{"compound": "monoclinic Ni₂GeSi", "space_group": "P2₁, monoclinic", "method": "PET-OMat-S (machine-learned potential)", "lowest optical phonon at the zone centre (negative if imaginary) [cm⁻¹]": 88.75}
{"compound": "2H-molybdenum(IV) sulfide", "space_group": "P6₃/mmc, hexagonal", "system": "point defect As_{S}, 25% As-doped, under +2% (0001) epitaxial strain", "method": "PBE+D3(BJ)", "lattice constant a [Å]": 3.211, "mean distance from the doped site to its 3 nearest neighbours [Å]": 2.603, "change in volume per atom [%]": 0.003}
{"compound": "hexagonal Au₃PtSr₄As₄", "space_group": "P6₃/mmc, hexagonal", "system": "neutral point defect Oᵢ, 24-site supercell, all Δμ = 0 relative to the elemental phases", "method": "LDA", "remark": "doubtful: it includes the strain energy of another functional's geometry", "formation energy [eV]": -2.94}
{"compound": "orthorhombic Al₃Ga₂As₅", "space_group": "Imm2, orthorhombic", "method": "PBE", "calculated band gap [eV]": 1.34}
{"compound": "Cr₂Si₂Te₅S", "system": "atomically thin sheet", "method": "HSE06", "calculated band gap [eV]": 1.11}
{"compound": "rhombohedral tungsten(IV) sulfide", "method": "rev-vdW-DF2", "volume [Å³/atom]": 18.1, "experiment": "volume 17.74 Å³/atom (diffraction)"}
{"compound": "θ-Al2O3", "space_group": "C2/m", "system": "(100) surface, 11.5 Å film", "method": "PBEsol+D3(BJ)", "remark": "doubtful: it includes the strain energy of another functional's geometry", "surface energy [J/m2]": 1.35, "experiment": "Al2O3 (phase not stated): mean surface energy 0.905 J/m² (polycrystal)"}
{"compound": "monoclinic NbTaLa₂O₈", "space_group": "C2, monoclinic", "system": "point defect Y_{La} (site 1 of 2), substituted fraction x = 1/4", "method": "HSE06@PBE", "calculated widest gap near the Fermi level [eV]": 5.785, "calculated gap between filled and empty levels [eV]": 5.785}
{"compound": "1T-hafnium(IV) sulfide", "space_group": "P3̄m1, trigonal", "method": "rev-vdW-DF2", "volume [Å³/atom]": 22.0}
{"compound": "ZnCdC2O6", "space_group": "R-3", "method": "PBEsol", "lattice constant a [Å]": 4.804, "lattice constant c [Å]": 15.55}
{"compound": "rhombohedral HgK₄P₂", "space_group": "R3̄m, rhombohedral", "system": "(112̄0) surface, 5.6 Å thick", "method": "r2SCAN", "ionization potential [eV]": 2.10}
{"compound": "GeSb₂Se₂Te₂", "system": "atomically thin sheet", "method": "r2SCAN", "lattice constant a [Å]": 4.118, "height between the outermost atoms [Å]": 10.80}